Calculations on Ga2TeSe (space group R3m) with GW (G0W0 from PBEsol) yield a theoretical minimum direct band gap of 1.011 eV. In experiments on GaTe0.5Se0.5 (alloy, monoclinic, C2/m), the band gap is 1.8 eV (nanostructure, photoluminescence).

Calculations on a sheet of CrPS4 with HSE yield a theoretical energy gap of 2.17 eV.

With r²SCAN, we obtain for the Co-Pd-Pt-Cu compound Co2PdPtCu4 (space group P4mm) (biaxial ε_∥ = +1.5%, (001) plane) a density of states N(E) averaged over approximately E_F ± 0.2 eV of 0.602 states/eV per atom, a spin polarization around the Fermi energy of -49.23 % and a maximum local spin moment of 2.037 μ_B.

Calculations on Mn6CuAlC2 (space group P4/mmm) with GGA-PBEsol yield a density of states N(E) averaged over approximately E_F ± 0.2 eV of 0.745 states/eV per atom, a spin polarization around the Fermi energy of -17.65 %, a G_H of 114.4 GPa, a VRH-averaged elastic modulus E of 288.5 GPa, a C11 of 442.5 GPa and a C12 of 82.59 GPa.

Calculations on ZrSi2O6 (space group C222) (uniaxial [100] strain of +1%) with optB88-vdW yield a theoretical energy gap of 4.98 eV.

With PET-MAD-S 1.6 (machine-learned potential), we obtain for the indium gallium aluminum phosphide InGa2Al3P6 (space group Cm) a V/N of 21.2 A^3/atom.

With optB88-vdW, we obtain for the indium aluminum nitride In3AlN4 (space group Cm) a V/N of 14.8 A^3/atom.

With vdW-DF2, we obtain for the Ti-Ni-Cu compound TiNiCu (space group I4mm) a density of states N(E) averaged over approximately E_F ± 0.2 eV of 0.535 states/eV per atom and an average Fermi velocity of 3.313 10⁵ m/s.

With GGA-PBEsol, we obtain for L12 NiFe3 (remark: doubtful) an average Fermi velocity of 2.554 10⁵ m/s.

Calculations on the Ag-In-Sn compound Ag6InSn (space group Pmm2) (+1.5% (100) biaxial strain, out-of-plane dimension fixed) with GGA-PBEsol yield a theoretical energy gap of 0.00 eV.

Calculations on CuPt-ordered GaInSb2 (space group R3m) (biaxial ε_∥ = -0.75%, (0001) plane) with GGA-PBE (remark: without LO-TO splitting) yield a highest optical phonon frequency at Γ of 198 1/cm.

With GGA-PBEsol, we obtain for the lutetium yttrium aluminum oxide LuYAl2O6 (space group P4/mmm) (same cell size and shape as LaYAl2O6) an electron effective mass of 0.46 m₀.

Calculations on cubic perovskite SnSrO3 with GGA-PBE yield a Poisson's ratio (Hill) of 0.244, a speed of sound (longitudinal, polycrystalline) of 6.528 km/s, a v_t (polycrystal) of 3.800 km/s and a Debye temperature from elastic constants of 522.0 K.

With SevenNet-0 (machine-learned potential), we obtain for Y3AlO6 (space group R3) a bulk modulus of 141 GPa.

With RPBE, we obtain for Cd2ZnSTe2 (space group P3m1) a C44 of 12.87 GPa, a Poisson's ratio (Hill) of 0.342, a speed of sound (longitudinal, polycrystalline) of 3.285 km/s, a v_t (polycrystal) of 1.608 km/s and a Debye temperature from elastic constants of 169.0 K.

Calculations on the hafnium zirconium oxide Hf3ZrO8 (space group I-42m) with GGA-PBE (remark: doubtful) yield a m_h* (harmonic average over directions) of 1.254 m₀.

With DFT-LDA, we obtain for the strontium ruthenium oxide SrRuO3 (space group Imma) a density of states N(E) averaged over approximately E_F ± 0.4 eV of 0.640 states/eV per atom, a spin polarization around the Fermi energy of -15.65 % and a maximum local spin moment of 1.063 μ_B. In the lab, SrRuO3 (Pnma) shows an ordered moment of 1.4 μB (for Ru, neutron powder diffraction).

With r²SCAN, we obtain for Lu2TaNbO8 (space group Immm) a V/N of 12.9 A^3/atom.

Calculations on the strontium zirconium lead oxide Sr2ZrPbO6 (space group P4/mmm) with SevenNet-l3i5 (machine-learned potential) yield a V/N of 15.2 A^3/atom.

With PBE+U, we obtain for SrSnNbTiO6 (space group F-43m) a density of states N(E) averaged over approximately E_F ± 0.2 eV of 0.288 states/eV per atom.

With GGA-PBE, we obtain for Cs2TlBiBr6 (space group Fm-3m) (-0.75% biaxial strain in the (001) plane) a theoretical minimum direct band gap of 1.663 eV.

With PET-OMAD-S (machine-learned potential), we obtain for the Ir-Cu-Al compound IrCu2Al6 (space group P2/m) a V/N of 16.2 A^3/atom.

With GGA-PBEsol, we obtain for Hg4As (space group R-3m) a density of states N(E) averaged over approximately E_F ± 0.2 eV of 0.469 states/eV per atom.

Calculations on Mn2NiCd (space group P4/mmm) with DFT-LDA yield a density of states N(E) averaged over approximately E_F ± 0.2 eV of 0.936 states/eV per atom, an average Fermi velocity of 2.859 10⁵ m/s, a spin polarization around the Fermi energy of -58.85 % and a maximum local spin moment of 3.141 μ_B.